Simulation summary

| formula | symmetry | system | experiment | theory | result |
|---|---|---|---|---|---|
| Tm3AlO6 | R-3 | (0001) face | - | r2SCAN | surface energy 1.7 J/m² |
| InGa3Te4 | P3m1 | - | - | r2SCAN+rVV10 | volume 32 Å³ per atom |
| VNi2Bi | I4/mmm | - | - | r2SCAN | magnetic moment 0.0 μB per atom |
| LaAl4 | Imma | - | - | r2SCAN | magnetic moment 0.0 μB per atom |
| alpha-LaB3O6 | - | - | density 4.219 g/cm³ (single crystal, calculated from X-ray cell) | r2SCAN | density 4.20 g/cm³; energy above competing phases 7 meV/atom; cohesive energy 6.93 eV/atom |
| Sc2ThN3 | P-3m1 | - | - | r2SCAN | bulk modulus 184 GPa |
| GaAlO3 | R-3 | - | GaAlO3 (alloy, R-3c): band gap 6.45 eV (film, XPS energy-loss onset) | r2SCAN | calculated least direct gap 5.13 eV |
| PtSeO3 | C2/m | - | - | r2SCAN+rVV10 | calculated band gap 1.4 eV |